Computed values

formula	space group	case	method	remark	result	expt.
Be4I5Br3	P1	-1.5% biaxial strain in the (001) plane	PET-MAD-S 1.6+D3(BJ) (machine-learned potential)	-	strain energy Es 0.897 meV per atom; mean in-plane normal stress in the tension-positive convention -0.314 GPa	-
wolframite-type ScTaO4	-	ε_[100] = -0.5%, uniaxial	PBE	-	computed bandgap 4.07 eV	-
InGa2P2As	P3m1, no. 156	at p = 4 GPa	MS2	-	volume per atom 22.0 Å³ per atom	-
WSSe	-	two-dimensional structure	LAK	doubtful	valence band maximum below the vacuum level 6.01 eV	-
TlSbPF	R3m	+1.5% uniaxial strain along [1-100]	LDA	doubtful: it relaxed to a cell whose proportions differ from the given one's by over 8%	strain energy Es 0.675 meV per atom; uniaxial tensile stress (negative in compression) 0.720 GPa	-
AgNaClBr	P3m1	-	PBEsol	-	volume per atom 29.1 Å³ per atom	-
HfZrSe3Te	P3m1	+0.5% biaxial strain in the (0001) plane	LDA	-	density of states within about 0.2 eV of the Fermi energy 0.194 states/eV per atom	-
La2GaAlO6	P4/mbm	-	PBEsol	-	hole effective mass (harmonic mean over directions) 1.450 m0; energy difference ΔE with respect to the I4/m ordered configuration 1.641 meV per atom	-
willemite-II Si3N4	I-43d	at 16 GPa	GFN1-xTB (tight binding)	without LO-TO splitting	highest-frequency Γ mode without LO–TO splitting 839 cm^-1	Si3N4 (P63/m) at ambient pressure: highest zone-centre phonon = 1047 cm⁻¹ (Raman)
GeSi3O8	Cmmm	-	PBEsol	-	maximum first-shell bond length around oxygen 1.896 Å	-
MgHg4S4Se	R3m	-	PBEsol	-	volume per atom 25.6 Å³ per atom	-
VTaSe4	P-6m2, no. 187	-	PBE+D3(BJ)	-	E_f -0.75 eV per atom	-
NbTe2	-	two-dimensional structure	revPBE	-	density of states within about 0.2 eV of the Fermi energy 0.720 states/eV per atom	-
Li2CrO4	Cmcm	-	LDA	-	computed bandgap 2.44 eV	-
SnSb	P-6m2, no. 187	-	PBE	-	ρ_calc 7.212 g/cm³; mean nearest-neighbour (NN) spacing 3.359 Å; a 3.359 Å; unit-cell parameter c 5.666 Å; mean distance between the tin site and the 12 closest atoms 3.396 Å	SnSb (B1, Fm-3m): density = 6.94 g/cm³
Mg3SSe2	I-4m2, no. 119	-	r²SCAN	-	computed bandgap 3.47 eV	-
Bi3AsSeTe5	Cm	on the lattice of Bi3SbSeTe5	mBJ	-	computed direct band gap 0.877 eV	-
InPtAgGa	F-43m, no. 216	-	PBE	-	volume per atom 18.4 Å³ per atom	-
CsCl-type TlI	Pm-3m	-	TPSS	-	volume per atom 37.8 Å³ per atom	volume = 36.99 Å³/atom (diffraction)
VSO5	Pnma, no. 62	-	PBE	doubtful	density of states within about 0.4 eV of the Fermi energy 0.186 states/eV per atom; near-EF spin polarization 93.42 %; largest local spin magnetic moment μ_spin 0.784 μB	-
HgGeSeTe	P4/mmm, no. 123	-	PBEsol	-	ρ_calc 8.111 g/cm³; mean nearest-neighbour (NN) spacing 2.881 Å; a 4.074 Å; unit-cell parameter c 5.918 Å; mean distance between the germanium site and the 6 closest atoms 2.907 Å	-
HfSSe	-	two-dimensional structure	PBE	-	wavenumber of the lowest-lying optical phonon at the Brillouin zone centre (negative if imaginary) 100.5 cm^-1	-
WSnS3Se	P3m1, no. 156	-2% (0001) biaxial strain	PBE+D3(BJ)	-	εzz (z normal to the (0001) plane) 2.054 %	-
zinc-blende GaAs	-	ε_[001] = -2%, uniaxial	PBE	-	strain energy Es 2.200 meV per atom; uniaxial tensile stress (negative in compression) -1.427 GPa	-